In the lab, CuGaO2 (R-3m) shows a volume of 11.32 Å³/atom (diffraction).
Q: What does PBEsol+D4 give for 2H-CuGaO2 (space group P63/mmc)?
A: The average volume per atom is 11 A^3/atom.

Task: estimate the DFT-r2SCAN result for TiTaGe₂Si₂ (space group F222).
Answer: average volume per atom 15 A^3/atom

Q: What does DFT-PBE give for InC₆ (space group P6/mmm)?
A: The average volume per atom is 16 A^3/atom.

Q: What does DFT-PBE give for Pb₄S₃Se (space group Cmmm) (-1.5% biaxial strain parallel to (001))?
A: The average volume per atom is 27 A^3/atom.

Task: estimate the MACE-MPA-0 (machine-learned potential) result for In₂AlP₂As (space group P3m1) (at 1 gigapascals).
Answer: average volume per atom 25 A^3/atom

Q: What does TPSS give for CuPt-type InAlP₂ (-1.5% biaxial strain parallel to (0001))?
A: The average volume per atom is 23 A^3/atom.

In the lab, ZnS (P63mc) shows a volume of 19.76 Å³/atom (10-layer polytype, diffraction).
Q: What does DFT-PBE give for 10H-zinc sulfide?
A: The average volume per atom is 20 A^3/atom.

Q: What does DFT-PBEsol give for In₃GaN₄ (space group Pm) (+1% biaxial strain parallel to (001))?
A: The average volume per atom is 15 A^3/atom.

Measurements on NbSi2 (P6422) find a volume of 14.60 Å³/atom (diffraction).
Task: estimate the PET-MAD-S 1.6 (machine-learned potential) result for hexagonal niobium disilicide.
Answer: average volume per atom 14 A^3/atom

Experimentally, unstrained Y2Mn2O7 (Fd-3m) has a volume of 11.06 Å³/atom (298 K, diffraction).
Q: What does PET-OMat-S+D3(BJ) (machine-learned potential) give for Y2Mn2O7 (space group Fd-3m) (-0.75% uniaxial strain along [001])?
A: The average volume per atom is 11 A^3/atom.

When LaB6 (Pm-3m) at ambient pressure is measured, the volume is 10.26 Å³/atom (diffraction).
Q: What does PET-MAD-S 1.6 (machine-learned potential) give for lanthanum hexaboride (LaB₆) (space group Pm3̄m) (at 2.5 gigapascals)?
A: The average volume per atom is 10 A^3/atom.

When unstrained ZnSe (F-43m) is measured, the volume is 22.76 Å³/atom (diffraction).
Task: estimate the MACE-MPA-0 (machine-learned potential) result for zinc selenide (ZnSe) (-1.2% [110] uniaxial strain).
Answer: average volume per atom 24 A^3/atom

Task: estimate the PET-OMat-S+D3(BJ) (machine-learned potential) result for Y₃Sc₄N₇ (space group C2/m).
Answer: average volume per atom 13 A^3/atom

Q: What does DFT-PBE give for AgCuBr₂ (space group R3m) (+2.25% [0001] uniaxial strain)?
A: The average volume per atom is 27 A^3/atom.

Task: estimate the DFT-PBE result for europium(II) carbonate (EuCO₃) (space group R3m) (at 3 gigapascals).
Answer: average volume per atom 12 A^3/atom

Q: What does DFT-PBE give for Sr₂TiMnO₆ (space group P4/mmm) (remark: not the ground state)?
A: The average volume per atom is 12 A^3/atom.